[SCAN] orthorhombic Cd2Hg2ZnSe5 (Imm2): computed bandgap = 0.23 eV
[LAK] monoclinic Zn6WTeN8 (Pm): computed bandgap = 1.82 eV
[LDA] rhombohedral SrSc2HfO6 (R32): computed bandgap = 2.85 eV
[rSCAN] hexagonal RuAl (P-6m2): computed bandgap = 0.00 eV; vs experiment: RuAl (Pm-3m): band gap 0 eV (metallic, no gap)
[HSE06@PBE] tetragonal CsKSn2Cl6 (P4/mmm), on the lattice of CsRbSn2Cl6: computed bandgap = 1.06 eV
[HSE06@PBE] Zn4Te2SSe (Amm2), at 2 GPa: computed bandgap = 1.85 eV
[PBEsol] monoclinic MgCd4Zn3O8 (Pm), +2.4% uniaxial strain along [001]: computed bandgap = 0.20 eV
[HSEsol] trigonal LuBiIn2O6 (P-3m1): computed bandgap = 2.11 eV
[r2SCAN] WO2 (P42/mnm), on the lattice of SnO2: computed bandgap = 0.00 eV
[r2SCAN+rVV10] cubic Sc3BBi (Pm-3m): computed bandgap = 0.00 eV
[HSE06@PBE] trigonal In2GaP3 (P3m1), +1% biaxial strain in the (0001) plane: computed bandgap = 1.24 eV
[SCAN] tetragonal CsFe2SiAs (I4mm), spins alternating (001) planes: computed bandgap = 0.00 eV
[mBJ] tetragonal Mg2CdZnS4 (I-42m), +2.4% biaxial strain in the (001) plane, other dimensions held: computed bandgap = 3.57 eV
[HSE06] β-GaN: computed bandgap = 2.86 eV; vs experiment: band gap 3.3 eV (cubic)
[LDA] monoclinic Ni3Sn2Sb2 (Cm), -2% biaxial strain in the (001) plane: computed bandgap = 0.00 eV
[PBEsol] hexagonal ReB2 (P63/mmc), at 3 GPa: computed bandgap = 0.00 eV